First-principles data

Formula; Space group; System; Method; Remark; Result; experimental value
Pd₅Ge₇; I4mm, No. 107; -; HSE03; -; N(E) within ~0.4 eV of E_F 0.319 states/eV per atom; -
Cd5HgSe4Te2; P3m1; +4.5% uniaxial strain along [11-20]; MACE-MPA-0+D3(BJ) (machine-learned potential); -; softest optical mode frequency at q = 0 (negative if unstable) 14.96 cm-1; -
BSiPN₄; R3, No. 146; +4.5% biaxial strain in the (10-10) plane; optPBE-vdW; -; V/N 12.8 Å³ per atom; -
GaPtSc; P6₃/mmc, No. 194; on the lattice of TiPtGa; DFT-HSE06; without LO-TO splitting; highest Γ-point phonon frequency 340 cm-1; -
hexagonal zinc telluride; P6₃mc, No. 186; +4.5% uniaxial strain along [0001], other dimensions held; DD-RSH-CAM; -; computed E_g 2.06 eV; ZnTe (P63mc): band gap 2.3 eV (nanostructure, micro-photoluminescence of single nanowires at room temperature)
Fe₂SrSiP; I4mm, No. 107; -; DFT-PBEsol; -; V/N 15.8 Å³ per atom; -
ordered CdS₀.₂₅Se₀.₇₅; R3̄m, No. 166; -; DFT-HSE06; -; V/N 22.3 Å³ per atom; -
Sc3Pd2Ni; P4/mmm; -; DFT-PBEsol; -; "N(E) within ~0.2 eV of E_F 0.638 states/eV per atom; free-carrier plasma energy averaged over all directions 6.133 eV; ab-plane unscreened plasma frequency 6.186 eV; Drude plasma energy ħω_p along the c axis 6.026 eV; direction-averaged ρλ 8.171 10⁻¹⁶ Ω m²; basal-plane ρλ 7.905 10⁻¹⁶ Ω m²"; -
Ag₅Y; F4̄3m, No. 216; -; r2SCAN-L; -; enthalpy of formation -0.14 eV per atom; -
RhNaCs₂Cl₆; P3̄m1, No. 164; -; DFT-PBEsol; -; V/N 29.4 Å³ per atom; -
Ga₂CO; P4̄m2, No. 115; -; DFT-r2SCAN; -; harmonic average of the effective mass of holes over crystal directions 0.524 m0; -
Hf₄C₂AsTe; P6̄m2, No. 187; -; optB88-vdW; -; enthalpy of formation -0.98 eV per atom; -
RuAsSe; P21/c; -; DFT-HSE06; -; computed minimum direct band gap 1.605 eV; -
Ti₃N; Cmmm, No. 65; -; DFT-PBEsol; -; V/N 13.4 Å³ per atom; -
TiCuZnIn; Pmmm; -; DFT-r2SCAN; -; softest optical mode frequency at q = 0 (negative if unstable) 80.33 cm-1; -
CaMgO2; P4/nmm; -; AM05; -; "softest optical mode frequency at q = 0 (negative if unstable) -110.1 cm-1; ε_∞ (isotropic average) 3.625; polarization-averaged long-wavelength refractive index 1.904; birefringence Δn (n_e − n_o) 0.090"; -
Nb₂WTaC₄; Pmm2, No. 25; -; DFT-PBEsol; -; "softest optical mode frequency at q = 0 (negative if unstable) 132.4 cm-1; EPC constant λ 0.854; 300 K electron mean free path 2.370 nm"; -
BN (boron nitride); P6₃/mmc, No. 194; started as NiAs type; RPA@r2SCAN; -; enthalpy of formation 0.61 eV per atom; BN (phase not stated): formation enthalpy -60.7 kcal/mol (powder, 298 K, combustion calorimetry)
Ga₃La₂Ba; P4/mmm, No. 123; -; DFT-r2SCAN; -; computed E_g 0.00 eV; -
HP3-silicon(IV) sulfide; -; -3% uniaxial strain along [001]; HSEsol; -; computed minimum direct band gap 4.241 eV; -
AlNiRuTi; P4mm, No. 99; -; DFT (LDA); -; "N(E) within ~0.2 eV of E_F 0.363 states/eV per atom; mean magnitude of the group velocity on the Fermi surface 3.767 10⁵ m/s"; -
CdCu₂SiO₃Se; Cm, No. 8; -; r2SCAN+rVV10; -; N(E) within ~0.2 eV of E_F 0.132 states/eV per atom; -
Zn₃NbMg₂; P4/mmm, No. 123; -; BEEF-vdW; -; V/N 17.3 Å³ per atom; -
AuNi; R3̄m, No. 166; -; PBEsol+DMFT; -; "largest persistent d-electron local moment in the paramagnet 0.493 Bohr magnetons; maximum equal-time d-shell moment 1.022 Bohr magnetons; quasiparticle mass enhancement factor m*/m_b 3.478"; -
AgCNS; Pnnm, No. 58; +0.75% biaxial strain in the (001) plane; DFT-PBEsol; -; softest optical mode frequency at q = 0 (negative if unstable) 18.38 cm-1; -
CdBiP; C2; on the lattice of CdSbP; DFT-r2SCAN; -; "average nearest-neighbor distance ⟨d_NN⟩ 2.492 Å; mean Bi-site bond distance (CN = 4) 2.908 Å"; -
Nb₂TaN₃; Amm2, No. 38; -; DFT-HSE06; -; computed E_g 0.00 eV; -
Al₃B₂As₅; R3m, No. 160; -; DFT-PBEsol; -; computed E_g 0.44 eV; -
FeSi-type RuSi; P213; +2.25% biaxial strain in the (001) plane; WC; -; V/N 13.3 Å³ per atom; -
Ag₈ScZr; P4/m, No. 83; -; DFT-PBEsol; -; V/N 17.3 Å³ per atom; -
Hf3Ti3In2; C222; -; DFT-r2SCAN; -; V/N 19.9 Å³ per atom; -
Ni2CuIn; P4/mmm; -; DFT-r2SCAN; -; "N(E) within ~0.2 eV of E_F 0.351 states/eV per atom; mean magnitude of the group velocity on the Fermi surface 4.383 10⁵ m/s; free-carrier plasma energy averaged over all directions 4.525 eV; ab-plane unscreened plasma frequency 3.896 eV; Drude plasma energy ħω_p along the c axis 5.573 eV; direction-averaged ρλ 15.65 10⁻¹⁶ Ω m²"; -